Computed values

Within PBE+U, V2LuCs3O8 (space group No. 164) is found to have a maximum spin magnetic moment on a single atom of 0.000 μB. Within GGA-PBE, TiMnO3 (space group No. 161) is found to have a maximum spin magnetic moment on a single atom of 4.562 μB. When it is measured, the ordered moment is 3.9 μB (for Mn, at 2 K, by neutron diffraction). V6CoCr2O18 (space group No. 2) was studied in r²SCAN, where its maximum spin magnetic moment on a single atom equals 2.840 μB. Within PBE+U, FeLiS2O8 (space group No. 12) is found to have a maximum spin magnetic moment on a single atom of 4.257 μB. In experiments on FeLiS2O8 (P21/c), the ordered moment is 4.33 μB (for Fe, 1.85 K, neutron powder diffraction). NiSr2TeO6 (space group No. 87) was studied in r²SCAN (remark: not the ground state), where its maximum spin magnetic moment on a single atom equals 1.651 μB. NaLiMn2O4 (space group P2) was studied in PBE+U, where its maximum spin magnetic moment on a single atom equals 3.729 μB. Within GGA-PBE, Nb3Ru2NiC3 (space group Pmma) is found to have a maximum spin magnetic moment on a single atom of 0.000 μB. LiMnAsO4 (space group Pnma) (+1% uniaxial strain along [001]) was studied in HSE (remark: not the ground state), where its maximum spin magnetic moment on a single atom equals 4.263 μB. Within PBE+U, Mn3Ti5Li4O16 (space group No. 8) is found to have a maximum spin magnetic moment on a single atom of 4.540 μB. MnTiMg2O6 (space group No. 123) was studied in GGA-PBE (remark: not the ground state), where its maximum spin magnetic moment on a single atom equals 2.624 μB. RuScLa2O6 (space group No. 123) (under 6 GPa pressure) was studied in GGA-PBEsol (remark: doubtful), where its maximum spin magnetic moment on a single atom equals 0.411 μB. Cr3V2NaO8 (space group No. 8) was studied in r²SCAN, where its maximum spin magnetic moment on a single atom equals 2.860 μB. Ga4CuGd (space group No. 63) was studied in PBE+U, where its maximum spin magnetic moment on a single atom equals 6.920 μB. A nanosheet of SnNiO2Cl2 was studied in GGA-PBE, where its maximum spin magnetic moment on a single atom equals 1.548 μB. Within r²SCAN, K2MnF4 (space group I4/mmm) (+1.5% uniaxial strain along [110]) is found to have a maximum spin magnetic moment on a single atom of 4.471 μB. In the lab, unstrained K2MnF4 (K2NiF4 type, I4/mmm) shows an ordered moment of 4.54 μB (single crystal, for Mn, 4.2 K, neutron scattering). calcite-type MnCO3 (-2% (0001) biaxial strain) was studied in GGA-PBE, where its maximum spin magnetic moment on a single atom equals 4.478 μB, its strain energy equals 5.927 meV/atom and its mean in-plane stress σ∥ (positive = tensile) equals -4.278 GPa. Measurements on unstrained MnCO3 (calcite, R-3c) find an ordered moment of 5 μB (for Mn). Ni5ZnO8 (space group F-43m) was studied in r²SCAN, where its maximum spin magnetic moment on a single atom equals 1.760 μB. Within GGA-PBE, MnSc4Si3 (space group No. 140) is found to have a maximum spin magnetic moment on a single atom of 2.320 μB. A nanosheet of CrCoCl6 (at the lattice parameters of TiCrCl6) was studied in GGA-PBE, where its maximum spin magnetic moment on a single atom equals 2.784 μB. CrCuO2 (space group No. 12) was studied in GGA-PBEsol, where its maximum spin magnetic moment on a single atom equals 2.261 μB. Experiment gives CrCuO2 (R-3m) an ordered moment of 2.8 μB (for Cr, give or take 0.2, the largest moment of an elliptical helix, at 5 K, by neutron diffraction, on a single crystal). cubic perovskite MnCsF3 was studied in HSEsol, where its maximum spin magnetic moment on a single atom equals 4.612 μB. In experiments on it, the ordered moment is 4.77 μB (for Mn, 10 K, neutron powder diffraction). Within PBEsol+U, Ni3ZnO4 (space group No. 166) (-2% (0001) biaxial strain) is found to have a maximum spin magnetic moment on a single atom of 1.698 μB. Within LAK, Al2RuLa3O9 (space group No. 123) (remark: doubtful) is found to have a maximum spin magnetic moment on a single atom of 0.745 μB. Within GGA-PBE, ordered VS1.5Se0.5 (space group No. 156) is found to have a maximum spin magnetic moment on a single atom of 0.563 μB.